orthorhombic CCl₄ [Cmcm] / r²SCAN+D4 / theoretical direct band gap: 4.63 eV
cubic CsRb₂TaS₄ [P2₁3] / HSE06 hybrid DFT / theoretical direct band gap: 3.97 eV / theoretical SOC-corrected band gap: 3.92 eV / volumetric mass density: 3.67 g cm⁻³ / energy above the lowest-energy combination of other phases: 14 meV atom⁻¹
orthorhombic Ba₂BiInTe₅ [Cmc2₁] / HSE06 hybrid DFT / theoretical direct band gap: 1.49 eV
K2NaVO4 [Ccc2] / HSE06 hybrid DFT / theoretical direct band gap: 5.44 eV
tetragonal Rb₂PtI₅ [P4/mmm] / HSE06 hybrid DFT / theoretical direct band gap: 0.97 eV
monoclinic La₂AuO₂F₃ [C2/m] / HSE06 hybrid DFT / theoretical direct band gap: 4.89 eV / volumetric mass density: 6.37 g cm⁻³ / energy above the lowest-energy combination of other phases: 80 meV atom⁻¹
tetragonal K₂FeP₂O₇ [P4̄2₁m] / r²SCAN+U / theoretical direct band gap: 3.40 eV
monoclinic KTlCl₄ [P2₁/c] / HSE06 hybrid DFT / theoretical direct band gap: 3.08 eV
tetragonal BeSiP₂ [I4̄2d] / HSE06 hybrid DFT / theoretical direct band gap: 1.85 eV / volumetric mass density: 2.48 g cm⁻³
tetragonal TaSiO₄ [I4₁/amd] / r2SCAN meta-GGA / theoretical direct band gap: 1.17 eV
rhombohedral RbMnCl₄ [R3̄] / r²SCAN+U / theoretical direct band gap: 1.22 eV
BeH2B2O5 [C2] / r²SCAN0 / theoretical direct band gap: 8.09 eV / volumetric mass density: 1.78 g cm⁻³ / energy above the lowest-energy combination of other phases: 111 meV atom⁻¹
rhombohedral Cs₂BaGe₄ [R3m] / HSE06 hybrid DFT / theoretical direct band gap: 1.80 eV
rhombohedral Cs₂KAl₃F₁₂ [R3̄m] / HSE06 hybrid DFT / theoretical direct band gap: 9.43 eV
rhombohedral Li₂GeTeO₆ [R3] / r²SCANh / theoretical direct band gap: 5.40 eV / volumetric mass density: 5.01 g cm⁻³ / energy above the lowest-energy combination of other phases: -18 meV atom⁻¹; vs measured: band gap = 4.65 eV (powder, diffuse reflectance)
Mg2NiH4 [I-42m] / HSE06 hybrid DFT / theoretical direct band gap: 2.72 eV; vs measured: Mg2NiH4 (low-temperature monoclinic, C2/c): band gap = 1.68 eV (powder, resistivity and reflection)